Compound & Space group & Case & Theory & Remark & Result & observed \\
\hline
ordered In$_{0.25}$Ga$_{0.75}$N & P3m1 & ε$_{biax}$ = +0.5% in the (0001) plane & GW (G0W0@PBE) & - & calculated E$_g$ 1.2 eV & In0.25Ga0.75N (alloy, wurtzite, P63mc): band gap = 2.71 eV (film, spectroscopic ellipsometry) \\
As$_2$O$_3$ & P-3m1 & - & GGA-PBE & - & ρ 5.518 g/cm³; ⟨d$_{NN}$⟩ 2.153 Å; unit-cell parameter a 3.552 Å; length of lattice vector c 5.448 Å; average As-site bond length (7 nearest neighbors) 2.274 Å & As2O3 (phase not stated): density = 3.865 g/cm³ (289 K, specific gravity 60/60 F) \\
Co$_3$Ni$_3$Sn$_4$S$_4$ & Cm & ε$_{biax}$ = +1.6% in the (001) plane & PET-OMat-S (machine-learned potential) & - & average volume per atom 16 Å3/atom & - \\
ordered In$_{0.5}$Al$_{0.5}$P & P-4m2 & in the unit cell of InGaP$_2$ & WC & - & calculated E$_g$ 1.5 eV & In0.5Al0.5P (alloy, F-43m): smallest direct gap = 2.61 eV (film, 6e+17 carriers per cm³, p-type cladding layer in laser structure, photoreflectance) \\
PbSnO$_2$ & P4mm & - & LDA & - & C$_{33}$ 36.50 GPa; C$_{44}$ 25.56 GPa; Hill-averaged Poisson ratio 0.281 & - \\
CsCl-type AlRu & - & - & r²SCAN & - & average DOS within approximately ±0.2 eV of the Fermi level 0.760 states/eV per atom; average Fermi velocity 5.792 10⁵ m/s & - \\
tetragonal BaTiO3 & P4mm & +2% biaxial strain in the (001) plane & GGA-PBE & - & average volume per atom 14 Å3/atom & unstrained BaTiO3 (P4mm): volume = 12.86 Å³/atom (diffraction) \\
PdPtSbPb & P3m1 & - & GGA-PBEsol & doubtful: it includes the strain energy of another functional's geometry & formation energy per atom -0.3 eV/atom & - \\